DFT results

Formula  Symmetry  Case  Method  Result  observed
SnZnAs2  Ama2  -  PBEsol  volume 25.1 Å³ per atom  SnZnAs2 (I-42d): volume = 25.04 Å³/atom (diffraction)
RuMg2H6  Fm-3m  +2% uniaxial strain parallel to [111]  LDA  mean electron mass 0.70 electron masses  -